| Crystal | Symmetry | Case | Functional | Result | experiment |
|---|---|---|---|---|---|
| CdSSeZn | P3m1, No. 156 | -0.8% uniaxial deformation along [0001] | HSE06@PBE | theoretical VBM–CBM gap 1.59 eV | Cd0.5Zn0.5S0.5Se0.5 (wurtzite, P63mc): band gap = 2.43 eV (film, 300 K, optical transmission) |
| bcc Sb | - | - | PET-OMat-S (machine-learned potential) | atomic volume 27.3 Å³ per atom | Sb (R-3m): volume = 29.96 Å³/atom (4 K, diffraction) |
| AsGa2InN2 | Imm2, No. 44 | - | PBEsol | atomic volume 15.9 Å³ per atom | - |
| AuMgPd6 | P4/mmm, No. 123 | +4.5% biaxial (110) strain at constant perpendicular cell length | vdW-DF-C09 | density of electronic states g(E) within roughly 0.2 eV on either side of the Fermi level 1.038 states/eV per atom | - |
| W2Mo2S3Te5 | Pm | +1.5% uniaxial strain along [100] | r2SCAN+D3(BJ) | unit-cell parameter a 5.922 angstrom; b-axis length 3.379 angstrom; c-axis lattice parameter 13.93 angstrom; mass density 7.710 g/cm3; mean distance to the closest neighbouring atom 2.541 angstrom; shortest bond length from W to its first coordination sphere 2.399 angstrom | - |
| Cd2ZrTiO4S2 | I4mm | - | LDA | mass density 5.291 g/cm3; mean distance to the closest neighbouring atom 2.113 angstrom; unit-cell parameter a 5.321 angstrom; c-axis lattice parameter 10.91 angstrom; mean bond length between the Cd site and its 4 nearest neighbours 2.449 angstrom | - |
| CoNi6Pt | P4/mmm, No. 123 | - | PBE | formation energy from the elements -0.03 eV/atom | - |
| GaN3Sc2 | C2/m, No. 12 | - | PBE | atomic volume 11.0 Å³ per atom | - |